- triclinic ordered GeSe$_{1.5}$S$_{0.5}$ [P1]: HSE06 hybrid DFT calculated energy band gap 2.58 eV
- (0001)-oriented C40 niobium disilicide surface, 10.9 Å thick film: revPBE calculated energy band gap 0.00 eV [observed: bulk NbSi2 (P6222): band gap 0 eV (a metal, no gap)]
- (0 1 0)-oriented monoclinic Co$_3$NiSi$_2$ surface [P2$_1$/m], 5.5 Å thick film: DFT-LDA calculated energy band gap 0.00 eV
- hexagonal ordered W$_{0.5}$Mo$_{0.5}$S$_2$ [P$\bar{6}$m2]: rVV10 calculated energy band gap 0.85 eV [observed: W0.5Mo0.5S2 (alloy, P63/mmc): band gap 1.4 eV (photoluminescence at ambient conditions)]
- Rh3Al [P63/mmc], (0001) surface, 6.5 Å film: DFT (PBEsol) calculated energy band gap 0.00 eV
- rhombohedral antimony telluride, nanosheet, N = 3 layers: HSE06 hybrid DFT calculated energy band gap 0.57 eV [observed: bulk Sb2Te3 (rhombohedral, R-3m): band gap 0.3 eV]
- marshite (copper(I) iodide), (1 1 0) slab, 10.6 Å thick film: HSE06+D3(BJ) calculated energy band gap 2.94 eV [observed: bulk CuI (γ, F-43m): band gap 3.1 eV (direct)]
- (1 0 1)-oriented tetragonal RuNi surface [P4/mmm], 6.4 Å thick film: DFT (PBE) calculated energy band gap 0.00 eV
- (3 1 1)-oriented rhodium surface, 8.0 Å thick film: DFT (PBE) calculated energy band gap 0.00 eV [observed: bulk Rh (Fm-3m): band gap 0 eV (a metal, no gap)]
- ZrTa2Si6 [C222]: LDA+SOC calculated energy band gap 0.00 eV
- trigonal RuRh$_2$ [P$\bar{3}$m1]: DFT (PBEsol) calculated energy band gap 0.00 eV
- epsilon-indium monoselenide, nanosheet, layer number N = 1: HSE06@PBE calculated energy band gap 2.33 eV [observed: InSe (P-6m2): optical gap 1.9 eV (film, 2 layers, 300 K, photoluminescence)]
- 4H-NbSe2 [P-6m2], sheet, 4 layers: DFT-LDA calculated energy band gap 0.00 eV [observed: bulk NbSe2 (P-6m2): band gap 0 eV (a metal, no gap)]
- trigonal YLuO$_3$ [P3m1]: PBE0@PBE calculated energy band gap 6.68 eV
- zinc-blende AlAs [F-43m], (110) surface, 14.2 Å film: HSE06@PBE calculated energy band gap 1.52 eV [observed: bulk AlAs (F-43m): band gap 2.16 eV (approximate)]
- (0 0 1)-oriented monoclinic ordered Sn$_{0.5}$Ge$_{0.5}$O$_2$ surface [P2/c], 10.1 Å thick film: HSE06 hybrid DFT calculated energy band gap 2.23 eV
- (0 1 0)-oriented orthorhombic Al$_3$P$_2$As surface [Imm2], 17.8 Å thick film: HSE06@PBE calculated energy band gap 1.68 eV
- InSb, (110) film, about 9 Å thick: DFT (PBE) calculated energy band gap 0.70 eV
- tetragonal ordered Mg$_{0.5}$Cd$_{0.5}$F$_2$ [P4/mmm]: DFT (PBEsol) calculated energy band gap 3.78 eV
- ilmenite-type lithium tantalate: DFT (PBE) calculated energy band gap 4.41 eV [observed: LiTaO3 (R3c): band gap 4.8 eV (powder, UV-vis diffuse reflectance)]
- (1 0 0)-oriented tetragonal ordered In$_{0.4}$Ga$_{0.6}$As surface [I$\bar{4}$m2], 8.2 Å thick film: DFT (PBEsol) calculated energy band gap 0.86 eV [observed: In0.4Ga0.6As (alloy, F-43m): band gap 0.9 eV (polycrystal, direct, n-type, extrapolated to 0 K, optical absorption)]
- monoclinic Hf$_3$SSe$_3$Te$_2$ [Cm]: PBE+D3(BJ) calculated energy band gap 0.00 eV
- (10$\bar{1}$0)-oriented w-boron nitride surface [P6$_3$mc], 13.2 Å thick film: HSE06@PBE calculated energy band gap 5.31 eV [observed: bulk BN (hexagonal, P63/mmc): band gap 5.96 eV (indirect)]
- TiVC2 [P4/mmm], (110) surface, 12.6 Å film: DFT (PBE) calculated energy band gap 0.00 eV